First-principles data

BaPbCl2F2 (space group P4/nmm) | DD-r2SCANH with spin-orbit coupling | calculated energy gap: 6.14 eV
chalcopyrite MgGeAs2 | Boltzmann equation in r2SCAN | off-diagonal share of the lattice thermal conductivity at room temperature from r2SCAN Boltzmann transport: 0.96 % | r2SCAN anisotropy ratio (max/min) of the lattice thermal conductivity κL at room temperature: 1.12 | r2SCAN phonon thermal conductivity κph in the direction of poorest heat conduction at room temperature: 15.27 W/m-K | mean relative phonon linewidth at room temperature (r2SCAN): 0.6 % | isotropic average of the lattice thermal conductivity tensor at room temperature (Boltzmann transport, r2SCAN meta-GGA): 15.90 W/m-K
Cu2MgIn2S5 (space group C2) | HSE06 | net magnetization: 0.00 μB per atom
Na2Au3Ge (space group R-3m) | the bands' velocities (r2SCAN, with PBEsol's spin-orbit correction) | Drude plasma energy at the r2SCAN level, with any correction for the spin-orbit interaction: 5.74 eV
D022 VAl3 (space group I4/mmm) | r²SCAN | formation energy from the elements: -0.34 eV per atom; vs expt.: formation enthalpy -111 kJ/mol (at 298 K, by calorimetry)
Ca2Pt7InP3 (space group I-4m2) | r²SCAN | density ρ: 12.31 g/cm3 | decomposition energy (negative if stable): -34 meV atom⁻¹ | crystal binding energy relative to isolated atoms: 5.30 eV per atom | density of states at the Fermi energy: 0.31 per eV per atom
Ti5VFe4 (space group P4/mmm), (110) facet | r²SCAN | γ_surf: 2.35 J m⁻²
Li4HgBi3 (space group P4/mmm) | r2SCAN+rVV10 | cell volume per atom: 21.9 Å^3/atom
SrPd2P2 (space group I4/mmm) | isotropic Eliashberg theory in r2SCAN | Tc obtained from the isotropic Eliashberg equations with the r²SCAN functional: 1.1 K; vs expt.: superconducting temperature 0.7 K (ThCr2Si2 type)
NiIr3Si2 (space group P21/m) | r²SCAN | min. mode Gruneisen parameter at Γ (wavenumbers over 50 cm⁻¹): 1.15 | Grüneisen constant of the highest-wavenumber vibration at the Brillouin zone centre: 1.47 | pressure coefficient of the highest zone-center phonon frequency: 2.07 cm⁻¹ per GPa | highest Γ-point phonon frequency without LO–TO splitting: 381 cm⁻¹ | dω/dP of the highest Raman-active mode: 1.83 cm⁻¹ per GPa | B (hydrostatic compression): 272 GPa
anhydrite (CaSO4) (space group Cmcm) | r²SCAN | density ρ: 2.97 g/cm3 | decomposition energy (negative if stable): -255 meV atom⁻¹ | crystal binding energy relative to isolated atoms: 5.10 eV per atom; vs expt.: density 2.96 g/cm³ (orthorhombic, 298 K), cohesive energy 2887.8 kJ/mol (298 K, standard enthalpy of atomisation)
orthorhombic CaSnO3 | r²SCAN | aa component of the lattice thermal conductivity tensor at room temperature (BTE with r2SCAN force constants): 6.58 W/m-K | κph(300 K) parallel to b from the Peierls–Boltzmann equation at the r²SCAN level: 7.06 W/m-K | phonon thermal conductivity along the c axis at room temperature from r2SCAN Boltzmann transport calculations: 6.94 W/m-K | κ-weighted median phonon MFP (r2SCAN, BTE, 300 K): 33.8 nm | mean κ_lat at room temperature with no phonon–isotope scattering (r2SCAN phonon BTE): 6.93 W/m-K | 4ph scattering rate Γ_4ph normalised by the total rate for heat-carrying modes at room temperature (BTE with r2SCAN force constants): 13.0 %; vs expt.: thermal conductivity 0.0302 W/(cm K) (ceramic, 317.9 K, sample density 5.08 g/cm3, water absorption 0.57%, longitudinal heat flow), thermal conductivity 0.03 W/(cm K) (ceramic, 337.4 K, sample density 5.08 g/cm3, water absorption 0.57%, longitudinal heat flow)